First-principles data

WVS2Te2 [P-6m2]
functional: rev-vdW-DF2
average volume per atom: 21.0 Å^3/atom

orthorhombic Ni3CoB2 [Fmm2], uniaxial strain ∥ [001]: +3%
functional: DFT (PBE)
average volume per atom: 8.9 Å^3/atom

tetragonal Ti2SnPb3O9 [P4/mmm]
functional: DFT (PBE)
remark: doubtful
direction-averaged hole mass mh (harmonic mean): 0.501 m_0

cubic AuRb [Pm-3m]
functional: WC
remark: doubtful: the gap is so narrow that the bands may be crossed or inverted
calculated minimum vertical band gap: 1.452 eV

monoclinic ordered Mg0.5Zn0.5O [Cm], ε_biax = -2% in the (001) plane
functional: PET-MAD-S 1.6+D3(BJ) (machine-learned potential)
strain-induced change in total energy: 6.363 meV/atom
⟨σ∥⟩ (tension positive): -4.482 GPa

orthorhombic WVN2 [Imm2]
functional: PET-MAD-S 1.6 (machine-learned potential)
average volume per atom: 9.4 Å^3/atom

trigonal Al2Mo3Ti3C4 [P3m1], ε_biax = -1% in the (10-10) plane
functional: DFT (PBEsol)
DOS within ~0.4 eV of EF: 0.430 states/eV per atom

tetragonal NiPtPd3Si5 [P4mm], at the lattice parameters of Co3PtNiSi5
functional: DFT (PBE)
DOS within ~0.2 eV of EF: 0.291 states/eV per atom

Ni2SiO4 spinel, ε_biax = +1.2% in the (111) plane
functional: rigid-ion Morse (force field)
average volume per atom: 9.6 Å^3/atom
observed: unstrained Ni2SiO4 (Fd-3m): volume 9.30 Å³/atom (296 K, diffraction)

orthorhombic Ta2O5 [Pmmn], ε_biax = +0.75% in the (001) plane
functional: DFT (PBEsol)
average volume per atom: 14.0 Å^3/atom
observed: unstrained Ta2O5 (Pmmm): volume 12.73 Å³/atom (diffraction)

SnSb2Te4, two-dimensional (2D) nanosheet
functional: HSE06@PBE
ionization energy: 4.75 eV

tetragonal Ni3Pt2Co3 [P-4m2], ε_biax = -1% in the (001) plane
functional: DFT (PBEsol)
(001) out-of-plane strain: 1.154 %

MgZnF4 [P-421m], +3% biaxial strain in the (001) plane
functional: DFT (PBE)
strain-induced change in total energy: 8.014 meV/atom
⟨σ∥⟩ (tension positive): 3.912 GPa

tetragonal ordered Sn0.1Si0.4Ge0.5 [I-4], uniaxial strain ∥ [001]: -1.6%
functional: DFT (LDA)
average volume per atom: 21.6 Å^3/atom

orthorhombic Sb2O3 [Fdd2]
functional: revTPSS
calculated minimum vertical band gap: 3.702 eV
observed: Sb2O3 (orthorhombic, Pccn): optical gap 3.3 eV

rhombohedral ordered Ga0.5Al1.5O3 [R3], ε_biax = -2.4% in the (0001) plane
functional: DFT (PBE)
remark: doubtful
direction-averaged hole mass mh (harmonic mean): 1.878 m_0

rhombohedral InNaSe2 [R-3m]
functional: PET-OMat-S+D3(BJ) (machine-learned potential)
average volume per atom: 23.6 Å^3/atom
observed: volume 23.79 Å³/atom (diffraction)

hexagonal NbMg14Na [P-6m2], ε_biax = -1.5% in the (11-20) plane
functional: DFT (PBEsol)
remark: doubtful
strain-induced change in total energy: 0.759 meV/atom

cubic TiHfLaKO6 [F-43m], at 12 gigapascals
functional: hybrid DFT (HSE06)
calculated bandgap: 4.04 eV

monoclinic ordered Si2.5Ge0.5N4 [Pm], uniaxial strain ∥ [100]: +1.5%
functional: DFT (PBEsol)
strain-induced change in total energy: 1.786 meV/atom
uniaxial stress (tension positive): 3.995 GPa

monoclinic SiBr3 [C2/m]
functional: SevenNet-l3i5+D3(BJ) (machine-learned potential)
remark: without LO-TO splitting
ω_max(Γ): 537 1/cm

La2CdMoO6 [R-3]
functional: DFT (PBEsol)
cell length a: 5.918 Å
c: 13.52 Å
density ρ: 7.071 g/cm3
avg. NN distance rNN: 2.104 Å
shortest La nearest-neighbour distance: 2.345 Å
longest center-to-vertex distance in the La coordination polyhedron: 2.345 Å

hexagonal TaS2 [P63/mmc], at the lattice parameters of TaSe2
functional: DFT (LDA)
DOS within ~0.2 eV of EF: 0.802 states/eV per atom

rhombohedral NiBa2B6O12 [R-3]
functional: DFT (PBE)
net magnetization: 0.10 μB/atom

cubic NiTmAs [F-43m]
functional: PET-OMat-S (machine-learned potential)
polycrystalline P-wave velocity: 4.609 km/s
aggregate shear-wave velocity VS: 2.641 km/s
Debye temperature from elastic constants: 331.4 K

orthorhombic Ni6GeSi5 [Pmm2], (001) plane strained biaxially by -3.6%, remaining dimensions unchanged
functional: GFN1-xTB (tight binding)
remark: doubtful: it relaxed to a cell whose proportions differ from the given one's by over 8%
strain-induced change in total energy: 19.99 meV/atom
⟨σ∥⟩ (tension positive): -7.542 GPa

wurtzite GaP
functional: DFT (LDA)
average volume per atom: 20.1 Å^3/atom
observed: GaP (F-43m): volume 20.24 Å³/atom (diffraction)

CdGeI6, sheet, +1.6% biaxial strain in its plane
functional: PET-OMAD-S (machine-learned potential)
strain-induced change in total energy: 1.512 meV/atom
average in-plane stress (tensile positive): 0.274 N/m

trigonal GeTi3O8 [P312], uniaxial strain ∥ [0001]: -4.5%
functional: PET-OMat-S+D3(BJ) (machine-learned potential)
remark: without LO-TO splitting
ω_max(Γ): 1046 1/cm

RuCo3Si4 [R3], +2% biaxial strain in the (0001) plane
functional: DFT (r2SCAN)
DOS within ~0.2 eV of EF: 0.502 states/eV per atom
near-EF spin polarization: -59.73 %
maximum spin magnetic moment on a single atom: 0.480 μ_B

tetragonal LaNaCs2Cl6 [P4/mmm], at 4 gigapascals
functional: DFT (r2SCAN)
me*: 1.39 m_0

tetragonal Al3SbAs2 [I-4m2]
functional: PBE+D3(BJ)
lowest zone-centre optic mode frequency (negative when imaginary): 67.65 1/cm